DFT results

Formula; Symmetry; System; observed; Theory; Mean atomic volume [A^3/atom]
orthorhombic Mg2PdZn; Immm, No. 71; -; -; DFT-r2SCAN; 16.3
ZnSbAs; P3m1; -; -; DFT-PBEsol; 21.0
rhombohedral Mg2Cd2S3Se; R3m, No. 160; -; -; DFT-PBEsol; 24.4
IrRu; Pmmn; -; -; BEEF-vdW; 14.3
double perovskite Ba2CaWO6; Fm-3m, No. 225; -; Ba2CaWO6 (I4/m): volume = 14.81 Å³/atom (diffraction); PET-OMat-S (machine-learned potential); 15.5
rhombohedral Zn2Al3GaO8; R-3m, No. 166; -; -; DFT-r2SCAN; 9.6
triclinic Hg2InAlI4; P1, No. 1; +0.75% isotropic strain within the (001) plane; -; DFT-HSE06; 44.6
cubic TiIrCoAl; F-43m, No. 216; at 12 GPa; -; DFT-r2SCAN; 12.8
trigonal Cs6OTe2; P-3m1, No. 164; -; -; DFT-r2SCAN; 43.0
trigonal Mg2Cd4S3Se3; P3m1, No. 156; -1% isotropic strain within the (0001) plane; -; DFT (LDA); 25.1
MoRu; Pmma; -; -; DFT-HSE06; 14.3
LaScO3; R3c; -; LaScO3 (Pnma): volume = 13.31 Å³/atom (diffraction); DFT-PBEsol; 13.2
Ba3CaSe4; P4/mmm; -1.5% uniaxial strain along [110]; -; PET-OMat-S (machine-learned potential); 34.6
orthorhombic In2Ga2As3Sb; Amm2, No. 38; -; -; PET-OMat-S+D3(BJ) (machine-learned potential); 27.2
hexagonal TeO3; P6322, No. 182; -; TeO3 (R-3c): volume = 11.27 Å³/atom (diffraction); DFT-PBEsol; 11.1
orthorhombic Sc2HfN; Immm, No. 71; -2.4% isotropic strain within the (001) plane; -; DFT-HSE06; 17.6
orthorhombic SbH; Ama2, No. 40; -; -; HSE06+D3(BJ); 18.4
AgSbSe3; Cmcm; -; -; mBEEF; 25.6
R-Nb2O5; -; -; volume = 14.64 Å³/atom (diffraction); DFT-r2SCAN; 14.0
monoclinic SnGe4O9; C2, No. 5; -; -; MACE-MPA-0 (machine-learned potential); 13.3
hexagonal RbAuTe; P63/mmc, No. 194; -; volume = 32.81 Å³/atom (diffraction); mBEEF; 34.2
monoclinic Fr2Li3IBr4; Cm, No. 8; -; -; SOGGA; 32.0
orthorhombic SrInAlTeSe3; Aem2, No. 39; -; -; PET-OMAD-S (machine-learned potential); 29.3
hexagonal Na3P; -; -; volume = 23.32 Å³/atom (165 K, diffraction); DFT-PBEsol; 23.1
orthorhombic Ca2Rh2Mg; Immm, No. 71; -; -; DFT-r2SCAN; 21.3
monoclinic NiPtAg2O4; P2/m, No. 10; +1.5% uniaxial strain parallel to [010]; -; DFT-HSE06; 12.9
monoclinic CaSnAs2O8; C2/m, No. 12; -; -; MACE-MPA-0 (machine-learned potential); 14.5
AgBi3S6; P-1; -; -; vdW-DF3-opt1; 24.1
tetragonal CdHg2ZnTe4; P-4m2, No. 115; -; -; Stillinger-Weber (force field); 32.3
AgZnInS3; Cm; -; -; DFT-r2SCAN; 22.8
trigonal Pt9Al2Ga; P-3m1, No. 164; -; -; SCAN+rVV10; 14.2
monoclinic Ca2Ga3Si; Cm, No. 8; -; -; r²SCAN+D3(BJ); 20.3